At the DFT-LDA level, Ni (Fm-3m) shows a cell volume per atom of 10.0 Å³/atom. Measurements on Ni (Fm-3m) find a volume of 10.94 Å³/atom (293 K, diffraction).